compound, space group, system, measured, functional, remark, result
rutile TiO₂, #136, "biaxial ε∥ = +0.5%, (001) plane", "unstrained TiO2 (P42/mnm): volume = 10.39 Å³/atom (300 K, diffraction)", PET-MAD-S 1.6 (machine-learned potential), -, V/N 10.5 Å³ per atom
Pb₄Sb₂S₅Te₂, #166, -1.6% strain applied along the [1-100] axis, -, r²SCAN+rVV10, -, average electron effective mass 0.13 m0
HfZrTaN₃, #164, -, -, revPBE, -, density of states N(E) averaged over approximately EF ± 0.4 eV 0.372 states/eV per atom
lonsdaleite Si, -, -, "Si (Fd-3m): shear modulus = 66.2 GPa, Young's modulus = 170 GPa, Poisson's ratio = 0.22 (polycrystal, polysilicon), longitudinal speed of sound = 8430 m/s; Si (diamond, Fd-3m): Knoop hardness = 1150 kgf/mm² (300 K)", EDIP (force field), -, G_Hill 64.44 GPa; modulus of elasticity (Hill average) 159.3 GPa; total energy with respect to the diamond structure 0.000 meV/atom; polycrystalline Poisson's ratio ν (Hill average) 0.236; Vickers hardness (empirical model) 9.730 GPa; longitudinal sound speed in the polycrystalline material 8.946 km/s
KFeAs₃O₉, #146, -, -, PBE+U, -, highest spin moment of any atom 3.760 μ_B
W₂CoZn₂O₈, #15, -, -, PBE+U, -, V/N 11.8 Å³ per atom
ZnGaAlSe₄, #82, -, -, DFT-r2SCAN, -, lattice parameter a 5.568 Å; lattice parameter c 10.94 Å; theoretical density 4.683 g cm⁻³; average distance from each atom to its closest neighbor 2.415 Å
LuNi₉Si₄, #140, -, -, DFT-PBE, -, lattice parameter a 7.746 Å; lattice parameter c 11.38 Å
Hf₃Ge₂, #127, "+3.6% [110] uniaxial strain, lateral dimensions fixed", -, DFT-PBE, -, density of states N(E) averaged over approximately EF ± 0.2 eV 0.707 states/eV per atom
K₂TaNbO₆, #123, "+4.5% [100] uniaxial strain, lateral dimensions fixed", unstrained KTa0.5Nb0.5O3 (alloy): band gap = 3.6 eV, DFT-HSE06, -, theoretical E_gap 2.80 eV
Ir₂RhNiAl₄, #99, "biaxial ε∥ = +2.25%, (001) plane", -, SevenNet-0 (machine-learned potential), -, V/N 13.5 Å³ per atom
AgCo2, P-3m1, -, -, PW91, -, density of states N(E) averaged over approximately EF ± 0.2 eV 0.679 states/eV per atom; average Fermi velocity 4.202 10⁵ m/s; degree of spin polarisation around EF -53.18 %; highest spin moment of any atom 1.756 μ_B
In₄PO₄I, #12, -, -, DFT-r2SCAN, "doubtful: the average over energy may be far from the value at the Fermi level itself, and can even change the other way", density of states N(E) averaged over approximately EF ± 0.2 eV 0.258 states/eV per atom
BiSb₃S₆, -, two-dimensional crystal, -, DFT (LDA), -, electron affinity 5.38 eV
TiWRu₂, #123, "biaxial ε∥ = -4.5%, (001) plane", -, DFT-r2SCAN, -, lattice parameter a 2.844 Å; lattice parameter c 6.967 Å; theoretical density 12.79 g cm⁻³; average distance from each atom to its closest neighbor 2.625 Å; minimum first-shell distance around Ru 2.589 Å; maximum first-shell Ru–neighbour separation r_max 3.261 Å
ScVCu₂, #123, -, -, DFT (LDA), -, magnetization M 0.40 Bohr magnetons per atom
Sb₂S₃, -, "two-dimensional crystal, uniaxially strained by +1.6% along a shortest lattice vector", -, PBE+D4, -, strain energy 1.556 meV/atom; uniaxial membrane stress (negative in compression) 1.173 N/m
In5Ga3Te8, C2, -, -, DFT-PBE, doubtful: it includes the strain energy of another functional's geometry, ΔHf -0.25 eV/atom
Co₃NiGeSi₃, #6, -, -, DFT-PBEsol, -, V/N 11.8 Å³ per atom
YAgOS, #119, under 4 GPa pressure, -, DFT-PBE, -, V/N 17.5 Å³ per atom
SrLaGaO₄, #107, "biaxial ε∥ = +1.5%, (110) plane", -, PBE+D3, -, V/N 13.7 Å³ per atom
beta-Si₃N₄, -, under 3 GPa pressure, "Si3N4 (amorphous): electron mass = 0.5 m_e (film, approximate value)", DFT-r2SCAN, -, average electron effective mass 0.49 m0
ZrWMo₄N₆, #156, -, -, vdW-DF-cx, doubtful: it includes the strain energy of another functional's geometry, ΔHf -0.97 eV/atom
Na₆S₅O, #157, "biaxial ε∥ = -1%, (0001) plane", -, CHGNet 0.3.0 (machine-learned potential), doubtful: it relaxed to a cell whose proportions differ from the given one's by over 8%, "strain energy 0.447 meV/atom; average in-plane normal stress (+ tensile, − compressive) -0.340 GPa"
K₃ClBr₂, #187, -, -, DFT-PBEsol, -, theoretical E_gap 4.34 eV
hexagonal WN, #187, -, volume = 10.23 Å³/atom (diffraction), r²SCAN+rVV10, -, V/N 10.1 Å³ per atom
PdNiSi2, Pmm2, -1.5% uniaxial strain along [001], -, DFT-PBEsol, -, maximum first-shell Pd–neighbour separation r_max 2.823 Å; average transverse strain 0.539 %
TiGeSi₂O₈, #156, under 20 GPa pressure, -, DFT (LDA), -, hole effective mass mh* harmonically averaged over directions 1.642 m0
ordered Na₀.₅Li₂.₅Bi, #156, -, -, DFT (LDA), -, theoretical minimum vertical band gap 0.535 eV
ordered Ga₀.₅Al₀.₅N, #31, -, -, GW (G0W0 from PBE), -, theoretical minimum vertical band gap 4.362 eV
LiFe₂ZnAs₂, #99, +1% strain applied along the [001] axis, -, MACE-MPA-0 (machine-learned potential), -, strain energy 0.512 meV/atom; uniaxial stress (tension positive) 1.114 GPa
In₂BAlN₄, #8, -, -, PET-MAD-S 1.6 (machine-learned potential), without LO-TO splitting, ω_max(Γ) 972 1/cm